In the lab, Lu (P63/mmc) shows a volume of 29.69 Å³/atom (diffraction).
Task: estimate the DFT-PBE result for Lu in P63/mmc.
Answer: volume 29 Å³/atom

Task: estimate the SevenNet-l3i5 (machine-learned potential) result for Sn₄Cu₃Au in P2/m (+1.5% uniaxial deformation along [100]).
Answer: volume 20 Å³/atom

Task: estimate the DFT-PBEsol result for AlYN₂ in I4₁/amd.
Answer: volume 12 Å³/atom

Q: What does DFT-PBEsol give for CaTaVO6 in F-43m?
A: The volume is 12 Å³/atom.

In the lab, VBO3 (R-3c) shows a volume of 8.64 Å³/atom (diffraction).
Q: What does CHGNet 0.3.0 (machine-learned potential) give for calcite-type VBO3 in R-3c?
A: The volume is 9 Å³/atom.

Task: estimate the DFT (LDA) result for ScGe2SbTe5 in P3m1 (-1% biaxial strain in the (0001) plane).
Answer: volume 27 Å³/atom

Q: What does PET-OMat-S (machine-learned potential) give for PtNiTe2 in P-3m1 (-0.75% uniaxial strain along [1-100])?
A: The volume is 20 Å³/atom.

Task: estimate the DFT-PBEsol result for Zn₂SSe in P4̄m2 ((001) in-plane biaxial strain of +2.25%).
Answer: volume 21 Å³/atom